DFT results

Calculations on CrMoCN in #156 (-1% isotropic strain within the (0001) plane) with GGA-PBEsol yield a lattice constant a of 2.754 Å, a lattice constant c of 5.426 Å, a density of 8.105 g/cm³, a mean distance to the nearest neighbour of 2.057 Å, a shortest distance from N to its first shell of neighbours of 2.036 Å and a longest distance from N to its first shell of neighbours of 2.149 Å.
With GGA-PBEsol, we obtain for CoPd4In3 in #10 (+1.6% isotropic strain within the (001) plane) a lattice constant a of 5.666 Å, a lattice constant b of 4.011 Å, a lattice constant c of 5.670 Å, a density of 10.71 g/cm³, a mean distance to the nearest neighbour of 2.715 Å and a shortest distance from Co to its first shell of neighbours of 2.682 Å.
With r²SCAN, we obtain for YSc3Pd8Cu4 in Immm (+0.75% uniaxial strain along [001]) a lattice constant a of 5.803 Å, a lattice constant b of 7.394 Å, a lattice constant c of 11.71 Å, a density of 8.789 g/cm³, a mean distance to the nearest neighbour of 2.731 Å and a shortest distance from Cu to its first shell of neighbours of 2.707 Å.
Calculations on C16H11ClO in P1 (-0.5% biaxial strain in the (001) plane) with r2SCAN+D3(BJ) yield a lattice constant a of 3.802 Å, a lattice constant b of 6.400 Å, a lattice constant c of 12.14 Å, a density of 1.480 g/cm³, a mean distance to the nearest neighbour of 1.168 Å and a shortest distance from Cl to its first shell of neighbours of 1.735 Å. Experimentally, C16H11ClO (P1) has a = 3.865, b = 6.523, c = 12.17 Å (single crystal, 100 K, single-crystal X-ray diffraction, on the paper's own axes).
With r²SCAN, we obtain for Pb2Sn2MgCdSe6 in C2 a lattice constant a of 7.322 Å, a lattice constant b of 12.64 Å, a lattice constant c of 7.320 Å, a density of 6.619 g/cm³, a mean distance to the nearest neighbour of 2.851 Å and a β of the conventional cell of 110.8 °.
Calculations on TiRuSi in #62 (uniaxial strain ∥ [010]: +1%) with r²SCAN yield a lattice constant a of 6.121 Å, a lattice constant b of 4.018 Å, a lattice constant c of 7.061 Å, a density of 6.771 g/cm³, a mean distance to the nearest neighbour of 2.489 Å and a shortest distance from Ru to its first shell of neighbours of 2.382 Å.
Calculations on α-nickel molybdate in #12 (+1.6% isotropic strain within the (001) plane) with HSE yield a lattice constant a of 9.752 Å, a lattice constant b of 8.925 Å, a lattice constant c of 7.565 Å, a density of 4.852 g/cm³, a mean distance to the nearest neighbour of 1.820 Å and a shortest distance from Ni to its first shell of neighbours of 2.019 Å. As measured, NiMoO4 (C2/m) has a = 9.592, b = 8.755, c = 7.655 Å (powder, X-ray diffraction, on the paper's own axes).
Calculations on Ti5Al in #65 (-0.8% isotropic strain within the (001) plane) with r²SCAN yield a lattice constant a of 4.036 Å, a lattice constant b of 12.17 Å, a lattice constant c of 4.090 Å, a density of 4.403 g/cm³, a mean distance to the nearest neighbour of 2.851 Å and a shortest distance from Ti to its first shell of neighbours of 2.847 Å.
Calculations on Mn3P in #82 (uniaxial strain ∥ [001]: +1.6%) with GGA-PBEsol yield a lattice constant a of 8.740 Å, a lattice constant c of 4.436 Å, a density of 7.675 g/cm³, a mean distance to the nearest neighbour of 2.243 Å, a shortest distance from Mn to its first shell of neighbours of 2.216 Å and a longest distance from Mn to its first shell of neighbours of 2.807 Å. Experimentally, unstrained Mn3P (Fe3P type, I-4) has a = 9.178 Å (X-ray diffraction). Experimentally, unstrained Mn3P (I-4) has a density of 6.7 g/cm³.
With r²SCAN, we obtain for Pd6SbTe2 in #107 (+1% isotropic strain within the (001) plane) a lattice constant a of 4.166 Å, a lattice constant c of 20.05 Å, a density of 9.695 g/cm³, a mean distance to the nearest neighbour of 2.699 Å, a shortest distance from Sb to its first shell of neighbours of 2.793 Å and a longest distance from Sb to its first shell of neighbours of 2.946 Å.
Calculations on Ca2FeBiO6 in #12 with r²SCAN (remark: not the ground state) yield a lattice constant a of 9.651 Å, a lattice constant b of 5.626 Å, a lattice constant c of 5.623 Å, a density of 5.833 g/cm³, a mean distance to the nearest neighbour of 2.081 Å and a β of the conventional cell of 124.7 °.
Calculations on Mn3CoNi4 in #123 (-3% isotropic strain within the (001) plane) with GGA-PBEsol yield a lattice constant a of 2.351 Å, a lattice constant c of 14.71 Å, a density of 9.362 g/cm³, a mean distance to the nearest neighbour of 2.351 Å, a shortest distance from Co to its first shell of neighbours of 2.351 Å and a longest distance from Co to its first shell of neighbours of 2.474 Å.